{"compound": "Cd₄HgSSe₄", "space_group": "R3m, #160", "method": "MACE-MPA-0 (machine-learned potential)", "average volume per atom [Å3/atom]": 29.6}
{"compound": "wurtzite InN", "system": "-0.75% [11̄00] uniaxial strain", "method": "r²SCAN", "average volume per atom [Å3/atom]": 15.6, "experimental value": "unstrained InN (P63mc): volume 15.39 Å³/atom (diffraction)"}
{"compound": "Au₂C₃I", "space_group": "R3̄m, #166", "method": "SevenNet-l3i5 (machine-learned potential)", "average volume per atom [Å3/atom]": 15.5}
{"compound": "PdNi₃Si₈", "space_group": "P4/mmm, #123", "method": "MACE-MPA-0 (machine-learned potential)", "average volume per atom [Å3/atom]": 14.2}
{"compound": "GaAs", "space_group": "P63/mmc", "method": "GGA-PBEsol", "average volume per atom [Å3/atom]": 19.2, "experimental value": "GaAs (F-43m): volume 22.59 Å³/atom (diffraction)"}
{"compound": "2H-WS₂", "method": "r²SCAN+D3(BJ)", "average volume per atom [Å3/atom]": 18.0, "experimental value": "volume 17.68 Å³/atom (diffraction)"}
{"compound": "In₂PAs", "space_group": "Pmn2₁, #31", "method": "LDA", "average volume per atom [Å3/atom]": 26.1}
{"compound": "Nb₄BPTe₂", "space_group": "P3̄m1, #164", "system": "-0.75% (0001) biaxial strain", "method": "GGA-PBE", "average volume per atom [Å3/atom]": 18.0}
{"compound": "Sr₄Mn₆SO₁₆", "space_group": "Fmm2, #42", "method": "PBE+U", "average volume per atom [Å3/atom]": 15.9}
{"compound": "IrCo2Ni", "space_group": "Pmm2", "method": "vdW-DF-C09", "average volume per atom [Å3/atom]": 11.5}
{"compound": "YAl₂BN₄", "space_group": "Pm, #6", "method": "GGA-PBEsol", "average volume per atom [Å3/atom]": 12.0}
{"compound": "akimotoite (MgSiO3)", "space_group": "R-3", "method": "LDA", "average volume per atom [Å3/atom]": 8.6, "experimental value": "volume 8.75 Å³/atom (diffraction)"}
{"compound": "Nd₂BiO₂", "space_group": "I4/mmm, #139", "system": "+1% (001) biaxial strain", "method": "GGA-PBEsol", "average volume per atom [Å3/atom]": 21.2}
{"compound": "MgZn₃O₄", "space_group": "P3m1, #156", "system": "-1.2% (0001) biaxial strain", "method": "SevenNet-0 (machine-learned potential)", "average volume per atom [Å3/atom]": 12.2}
{"compound": "B4NPAs2", "space_group": "R3m", "method": "r²SCAN", "average volume per atom [Å3/atom]": 11.3}
{"compound": "LaPdCu₄", "space_group": "R3m, #160", "system": "external pressure of 12 GPa", "method": "PET-OMat-S (machine-learned potential)", "average volume per atom [Å3/atom]": 14.8}